compound & symmetry & case & experiment & functional & average volume per atom [Å3/atom] \\
\hline
Y$_{2}$InN$_{3}$ & P$\bar{3}$m1 & at p = 5 GPa & - & PBE+D3(BJ)-ATM & 13 \\
InP & - & +0.5% equibiaxial strain in (001) & unstrained InP (F-43m): volume = 25.03 Å³/atom (diffraction) & PBE & 27 \\